| formula | symmetry | case | method | remark | result | lab value |
|---|---|---|---|---|---|---|
| Hf4TaNb3N8 | Pm | neutral Hf vacancy (site 2 of 4), 32-atom cell, from the pure elements | r2SCAN | doubtful | formation energy 3.57 eV | - |
| monoclinic ordered Cd0.4Zn0.6S | Cm | neutral S monovacancy (site 2 of 5), 30-atom simulation cell, with respect to the elemental phases | r2SCAN | - | formation energy 3.66 eV | - |
| orthorhombic HfMoSi | Pnma | - | HSE06 | - | density of states within about 0.4 eV of the Fermi level 0.328 states/eV per atom | - |
| cubic Mg6Bi2N | Fm-3m | - | LAK | doubtful | density of states within about 0.4 eV of the Fermi level 0.316 states/eV per atom | - |
| monoclinic La3PtCu(010) surface | C2/m | 8.1 Å thick film | r2SCAN | - | surface energy 1.01 J/m2 | - |
| Cu2ZnGeTe4 | I-4 | Sc substituting for Cu (site 2 of 2), 1 in 8 | r2SCAN | - | substitution energy -1.25 eV | - |
| orthorhombic Bi2O2S(100) surface | Pnnm | 5.7 Å thick film | PBEsol | - | computed band gap 1.12 eV | - |
| rhombohedral ordered Sc2AgIn0.5Al0.5(10-10) surface | R-3m | 4.2 Å thick film | HSE06 | doubtful: it includes the strain energy of another functional's geometry | surface energy 1.41 J/m2 | - |
| triclinic Sb2CrS6 | P-1 | - | HSE06 | - | largest spin moment on one atom 2.986 μB | - |
| hexagonal Fe2Ga2S5 | P63/mmc | - | r²SCAN+SOC | not the ground state | density of states within about 0.4 eV of the Fermi level 0.493 states/eV per atom; largest spin moment on one atom 3.545 μB; largest orbital moment on one atom, in size 0.089 μB | - |
| rhombohedral ordered ZnS0.4Se0.2Te0.4 | R3m | - | Stillinger-Weber (force field) | - | volume 23.9 Å³/atom | - |
| triclinic HfZrTiPd4As4 | P1 | neutral As monovacancy (next to 4 Pd, 2 Ti and 2 Zr), 33-atom simulation cell, with respect to the elemental phases | HSE06 | doubtful: it includes the strain energy of another functional's geometry | formation energy 3.40 eV | - |
| Hf3ZrC2N2 | R3m | neutral Hf vacancy (site 3 of 3), 32-atom cell | TM | - | density of states within about 0.4 eV of the Fermi level 0.172 states/eV per atom | - |
| monoclinic BaSr4Ca8 | C2/m | - | HSE06 | - | density of states within about 0.4 eV of the Fermi level 0.966 states/eV per atom | - |
| Bi2Te3 | - | neutral Bi vacancy (5-fold site) in a sheet, 30-atom cell, Bi-rich | HSE06 | doubtful: it includes the strain energy of another functional's geometry | formation energy 1.98 eV | - |
| monoclinic MgCd2STeSe | C2/c | - | PET-OMat-S (machine-learned potential) | - | highest zone-centre vibration of the computed cell 256.6 cm⁻¹ | - |
| orthorhombic ordered Ta0.75Nb0.25O2F | Pmm2 | - | r2SCAN | - | energy of mixing from TaO2F and NbO2F in the Imma structure -0.692 meV/atom | - |
| IrNi2Ge | P4/mmm | - | r2SCAN | - | density of states within about 0.4 eV of the Fermi level 0.786 states/eV per atom | - |
| monoclinic Mg3Au2InGe3 | Cm | - | HSE06 | - | volume 20.4 Å³/atom | - |
| tetragonal Nb2Ru3Al | P4/mmm | - | vdW-DF | - | density of states within about 0.2 eV of the Fermi level 0.883 states/eV per atom | - |
| Na2Ga2O2SSe | Pm | Li substituting for Na (4-fold site), 1 in 8 | HISS | - | computed widest gap near the Fermi level 4.143 eV; computed gap between filled and empty levels 4.143 eV | - |
| orthorhombic GaTaO4 | Pnc2 | neutral Ga monovacancy, supercell size: 24 atoms | HSE06 | - | computed widest gap near the Fermi level 2.735 eV; computed gap between filled and empty levels 1.546 eV; net spin moment of the cell 1.001 μB; largest spin moment on one atom 0.693 μB | undoped GaTaO4 (P2/c): band gap 4.61 eV (powder, diffuse reflectance) |
| monoclinic MgSn3O4 | C2/m | two-dimensional crystal, 2 monolayers | HSE06+D3 | - | computed band gap 2.24 eV | - |
| Zn4SSe3 | I-42m | P substituting for Se (site 2 of 2), 1 in 12 | HSE06 | doubtful: it includes the strain energy of another functional's geometry | substitution energy 2.74 eV | - |